Simulation summary

| compound | space group | system | theory | result | experimental value |
|---|---|---|---|---|---|
| PdS2O5 | C2/c, no. 15 | +1.2% (010) biaxial strain | rev-vdW-DF2 | lattice constant a 11.73 Å; lattice constant b 6.187 Å; lattice constant c 6.459 Å; density 3.551 g/cm³; mean distance to the nearest neighbour 1.604 Å; shortest distance from S to its first shell of neighbours 1.517 Å | - |
| terbium copper arsenide (TbCuAs2) | P4/nmm, no. 129 | +0.75% (001) biaxial strain | GGA-PBEsol | lattice constant a 3.911 Å; lattice constant c 9.449 Å; density 8.557 g/cm³; mean distance to the nearest neighbour 2.661 Å; shortest distance from Tb to its first shell of neighbours 2.923 Å; longest distance from Tb to its first shell of neighbours 3.148 Å | unstrained TbCuAs2 (P4/nmm): a = 3.901 Å (powder X-ray diffraction) |
| zinc lutetium aluminum telluride (ZnLuAlTe4) | I-4, no. 82 | - | GGA-PBEsol | lattice constant a 6.388 Å; lattice constant c 11.41 Å; density 5.547 g/cm³; mean distance to the nearest neighbour 2.667 Å | - |
| La3Y5ScGa6 | F222 | - | GGA-PBEsol | lattice constant a 6.409 Å; lattice constant b 12.58 Å; lattice constant c 19.23 Å; density 5.677 g/cm³; mean distance to the nearest neighbour 2.841 Å | - |